| Formula | Space group | Functional | Remark | Result | experiment |
|---|---|---|---|---|---|
| chalcopyrite GaAgTe2 | - | MS2 | - | volume 30 A^3/atom | volume 29.51 Å³/atom (diffraction) |
| L10 PtFe | - | HSE06+D3 | - | lattice parameter along the a axis 2.713 Å; c-axis lattice parameter 3.700 Å | a = 2.72, c = 3.72 Å (tetragonal, primitive tetragonal cell, X-ray powder diffraction) |
| Al3Sc2Y3O12 | Ia-3d, No. 230 | r²SCAN+D3 | - | calculated bandgap 5.0 eV | band gap 6.0 eV (garnet, 298 K) |
| L12 Rh3Hf | - | LAK | - | formation energy from the elements -0.8 eV per atom | - |
| NaB3O5 | P21/c, No. 14 | rVV10 | - | volume 11 A^3/atom | volume 11.12 Å³/atom (diffraction) |
| rock-salt RbH | - | rev-vdW-DF2 | - | lattice parameter along the a axis 5.962 Å | a = 6.04 Å (NaCl type (B1)) |
| tongbaite (Cr3C2) | - | r²SCAN+D4 | - | formation energy from the elements 0.0 eV per atom | formation enthalpy -87.8 kJ/mol, or -0.182 eV/atom (orthorhombic, 298 K) |
| MgTe2O5 | Pbcn, No. 60 | DFT-PBE | of the electrons alone, at long wavelengths | refractive index 2.11; linear birefringence 0.143 | - |
| Ni3MgC | Pm-3m, No. 221 | vdW-DF3-opt2 | - | formation energy from the elements -0.2 eV per atom | - |
| cuprostibite (Cu2Sb) | - | rev-vdW-DF2 | - | volume 16 A^3/atom | volume 16.28 Å³/atom (diffraction) |
| perovskite NiKF3 | Pm-3m, No. 221 | optB86b-vdW | - | lattice parameter along the a axis 4.006 Å | a = 4.013 Å (E2_1 (perovskite type)) |
| B2 CoTi | Pm-3m, No. 221 | revPBE+D3 | - | lattice parameter along the a axis 2.928 Å | a = 3 Å (cP2) |